GaSiSb in P-3m1, #164
functional: SevenNet-l3i5 (machine-learned potential)
average volume per atom: 26 A^3/atom

B4PAs2Sb in Pmm2, #25
functional: GFN1-xTB (tight binding)
average volume per atom: 14 A^3/atom

MgBiSe2Br in C2/m, #12
functional: PET-OMat-S (machine-learned potential)
average volume per atom: 28 A^3/atom

hafnium germanide HfGe in Fm-3m, #225
functional: r²SCAN
average volume per atom: 20 A^3/atom

3C-Ag, -0.75% biaxial strain in the (110) plane
functional: r2SCAN+D4
average volume per atom: 17 A^3/atom
experiment: unstrained Ag (Fm-3m): volume = 16.87 Å³/atom (diffraction)

intermetallic HfPdCuIn in Imm2, #44
functional: PET-OMAD-S (machine-learned potential)
average volume per atom: 17 A^3/atom

CaCu5-type SrPt5
functional: r2SCAN-L
average volume per atom: 19 A^3/atom
experiment: volume = 18.35 Å³/atom (diffraction)

orthorhombic LaInO3
functional: MACE-MPA-0 (machine-learned potential)
average volume per atom: 14 A^3/atom
experiment: volume = 13.97 Å³/atom (295 K, diffraction)

tin sulfide SnS2 in R-3m, #166, -0.8% biaxial strain in the (0001) plane
functional: rVV10
average volume per atom: 23 A^3/atom

NiAs-type VS
functional: mBEEF
average volume per atom: 13 A^3/atom
experiment: volume = 14.21 Å³/atom (diffraction)

InSbS3 in Cmc21, #36, -1.2% uniaxial strain along [010]
functional: r2SCAN+D3(BJ)
average volume per atom: 23 A^3/atom

ScBrI2 in C2/m, #12, at 3 GPa
functional: r2SCAN+D3(BJ)
average volume per atom: 31 A^3/atom

K4H2SeSI2 in Pm
functional: r²SCAN
average volume per atom: 32 A^3/atom

magnesium scandium tantalum oxide Mg2ScTaO6 in R3, #146, +1.5% biaxial strain in the (0001) plane
functional: GGA-PBEsol
average volume per atom: 11 A^3/atom

ordered In0.8Al0.2P0.6Sb0.4 in Imm2, #44, at 4 GPa
functional: HSE
average volume per atom: 26 A^3/atom

tin lead silicide Sn2PbSi in P3m1, #156, at 1.5 GPa
functional: HSE
average volume per atom: 31 A^3/atom